crystal  symmetry  system  theory  remark  result  measured
wurtzite aluminum antimonide  P63mc, hexagonal  strained +3% in shear between [1-100] and [0001]  GW (G₀W₀@PBE)  -  computed smallest valence-to-conduction band gap at the same k-point 1.579 eV  unstrained AlSb (F-43m): smallest direct gap = 2.32 eV
cubic barium zirconate  -  -  DFT-PBE  -  compression modulus 149 GPa  -
SrCdPCl  Pmm2, orthorhombic  -  PET-OMat-S (machine-learned potential)  without LO-TO splitting  highest-frequency Γ mode without LO–TO splitting 292 cm-1  -
niobium dioxide (NbO2)  C2/m, monoclinic  biaxial ε_∥ = +2.25%, (001) plane  WC  -  volume per atom 13.8 Å³ per atom  unstrained NbO2 (I41/a): volume = 11.68 Å³/atom (diffraction)
cubic Laves phase LaNi2  -  biaxial ε_∥ = -4.5%, (001) plane  DFT-PBE  -  computed bandgap 0.00 eV  unstrained LaNi2 (phase not stated): band gap = 0 eV (a metal, no gap)
ScInSiS  P3m1, trigonal  -  r2SCAN+rVV10  -  volume per atom 24.4 Å³ per atom  -
MgZnO2  R-3m  -3% uniaxial strain along [0001], other dimensions held  rigid-ion Morse (force field)  -  strain energy E_s 8.895 meV per atom; longitudinal stress in uniaxial tension (+) or compression (−) -10.38 GPa  -
GaAl2N3  P3m1, trigonal  +3% (0001) biaxial strain, out-of-plane dimension fixed  GLLB-SC  -  computed bandgap 4.07 eV  GaAl2N3 (alloy, P63mc): band gap = 4.87 eV (film, optical transmittance and reflectance)